When Ca3SeC3 (P-6m2, hexagonal) (-2.25% axial strain in the [0001] direction) is calculated with B3LYP (remark: without LO-TO splitting), the maximum zone-center phonon frequency (no LO-TO splitting) is 1750 1/cm.

When Sr3Bi2Se4Te2 (R-3m) (on the lattice of Sr3Bi2S4Te2) is calculated with rVV10 (remark: without LO-TO splitting), the maximum zone-center phonon frequency (no LO-TO splitting) is 201 1/cm.

We ran r2SCAN on LiHgBiF6 (P3) (remark: without LO-TO splitting) and found that its maximum zone-center phonon frequency (no LO-TO splitting) is 415 1/cm.

We ran LDA on Sn2Si2CGe3 (Amm2) (-4.5% uniaxial strain along [001]) (remark: without LO-TO splitting) and found that its maximum zone-center phonon frequency (no LO-TO splitting) is 538 1/cm.

When SrPb2Te3 (P-3m1, trigonal) is calculated with HSE06 (remark: without LO-TO splitting), the maximum zone-center phonon frequency (no LO-TO splitting) is 137 1/cm.

We ran r2SCAN on YPt5Al2 (I4/mmm) (remark: without LO-TO splitting) and found that its maximum zone-center phonon frequency (no LO-TO splitting) is 354 1/cm.

When KHfO3 (C2/m) is calculated with r2SCAN (remark: without LO-TO splitting), the maximum zone-center phonon frequency (no LO-TO splitting) is 951 1/cm.

We ran PBEsol on AgCuHgSnTe4 (I-4, tetragonal) (at 2 GPa) (remark: without LO-TO splitting) and found that its maximum zone-center phonon frequency (no LO-TO splitting) is 192 1/cm.

When TeO3 (R-3c) (-0.8% biaxial strain in the (10-10) plane) is calculated with PBEsol (remark: without LO-TO splitting), the maximum zone-center phonon frequency (no LO-TO splitting) is 795 1/cm.

When ordered GeZr0.5Ti0.5O4 (Imm2, orthorhombic) is calculated with PBEsol (remark: without LO-TO splitting), the maximum zone-center phonon frequency (no LO-TO splitting) is 816 1/cm.

When ordered Sn0.875Si0.125 (R3m, rhombohedral) ((11-20)-plane biaxial strain: +0.75%) is calculated with r2SCAN (remark: without LO-TO splitting), the maximum zone-center phonon frequency (no LO-TO splitting) is 319 1/cm.

When Ti2WSi2 (P4/mbm, tetragonal) is calculated with SevenNet-0 (machine-learned potential) (remark: without LO-TO splitting), the maximum zone-center phonon frequency (no LO-TO splitting) is 436 1/cm.

We ran r2SCAN on MoC (Cmcm) (at 4 GPa) (remark: without LO-TO splitting) and found that its maximum zone-center phonon frequency (no LO-TO splitting) is 544 1/cm.

When ordered W0.75Mo0.25 (Cmmm, orthorhombic) is calculated with HSE06 (remark: without LO-TO splitting), the maximum zone-center phonon frequency (no LO-TO splitting) is 251 1/cm.

We ran MACE-MPA-0 (machine-learned potential) on Hf2Mo (P4/mmm) (remark: without LO-TO splitting) and found that its maximum zone-center phonon frequency (no LO-TO splitting) is 130 1/cm.

We ran SevenNet-0+D3(BJ) (machine-learned potential) on ThCdNAs (R-3m) (-1.5% uniaxial strain along [11-20]) (remark: without LO-TO splitting) and found that its maximum zone-center phonon frequency (no LO-TO splitting) is 542 1/cm.

We ran r2SCAN on Mg7S2Se3Te2 (R3m, rhombohedral) (remark: without LO-TO splitting) and found that its maximum zone-center phonon frequency (no LO-TO splitting) is 390 1/cm.

When MnIrCoGe (F-43m, cubic) (at 3 GPa) is calculated with PET-OMat-S (machine-learned potential) (remark: without LO-TO splitting), the maximum zone-center phonon frequency (no LO-TO splitting) is 248 1/cm.

When Ge3S4Te2 (P3m1, trigonal) is calculated with LDA (remark: without LO-TO splitting), the maximum zone-center phonon frequency (no LO-TO splitting) is 383 1/cm.

When VW (Fd-3m, cubic) ((111)-plane biaxial strain: +0.75%) is calculated with PBEsol (remark: without LO-TO splitting), the maximum zone-center phonon frequency (no LO-TO splitting) is 290 1/cm.

When ordered Cd0.25Zn0.75S0.5Te0.5 (Pm, monoclinic) is calculated with LDA (remark: without LO-TO splitting), the maximum zone-center phonon frequency (no LO-TO splitting) is 335 1/cm.

When Pd2AgSn (Fm-3m, cubic) is calculated with SevenNet-0 (machine-learned potential) (remark: without LO-TO splitting), the maximum zone-center phonon frequency (no LO-TO splitting) is 127 1/cm.

When N (nitrogen) (C222_1, orthorhombic) (at 3 GPa) is calculated with vdW-DF3-opt1 (remark: without LO-TO splitting), the maximum zone-center phonon frequency (no LO-TO splitting) is 2375 1/cm. Experiment gives N2 (Pa-3) at ambient pressure a highest zone-centre phonon of 2328 cm⁻¹ (Raman).

When Sr2SnO4 (strontium orthostannate) (Cmce, orthorhombic) (at 5 GPa) is calculated with PBEsol (remark: without LO-TO splitting), the maximum zone-center phonon frequency (no LO-TO splitting) is 782 1/cm.

We ran r2SCAN on Cd3Pt4Hg (I4/mmm) (remark: without LO-TO splitting) and found that its maximum zone-center phonon frequency (no LO-TO splitting) is 170 1/cm.

When CsHHfF6 (P1, triclinic) (lattice fixed to that of TlHHfF6) is calculated with HSE06 (remark: without LO-TO splitting), the maximum zone-center phonon frequency (no LO-TO splitting) is 1730 1/cm.

We ran PET-OMat-S (machine-learned potential) on Pb6SSe5 (C2/m, monoclinic) (+1% (100) biaxial strain, out-of-plane dimension fixed) (remark: without LO-TO splitting) and found that its maximum zone-center phonon frequency (no LO-TO splitting) is 154 1/cm.

We ran r2SCAN+rVV10 on V2SSeTe2 (P3m1) (remark: without LO-TO splitting) and found that its maximum zone-center phonon frequency (no LO-TO splitting) is 319 1/cm.

When cinnabar (mercury sulfide) (P3_221, trigonal) is calculated with SevenNet-l3i5+D3(BJ) (machine-learned potential) (remark: without LO-TO splitting), the maximum zone-center phonon frequency (no LO-TO splitting) is 324 1/cm. In the lab, HgS (P3221) shows a highest zone-centre phonon of 347.6 cm⁻¹ (cinnabar, powder, Raman spectroscopy).

We ran HSE06 on RuSi (ruthenium monosilicide) (Pnma, orthorhombic) (remark: without LO-TO splitting) and found that its maximum zone-center phonon frequency (no LO-TO splitting) is 441 1/cm.

When Al5P4Sb (Imm2) is calculated with GFN1-xTB (tight binding) (remark: without LO-TO splitting), the maximum zone-center phonon frequency (no LO-TO splitting) is 431 1/cm.

We ran PBEsol on Sc2YAl2N5 (R3m, rhombohedral) ((0001)-plane biaxial strain: +3%) (remark: without LO-TO splitting) and found that its maximum zone-center phonon frequency (no LO-TO splitting) is 659 1/cm.